Compound & Symmetry & Theory & Computed band gap [eV] & observed \\
\hline
CdP$_2$ & I4$_1$22, tetragonal & r2SCAN & 1.0 & CdP2 (P43212): band gap 2.02 eV (single crystal, 293 K) \\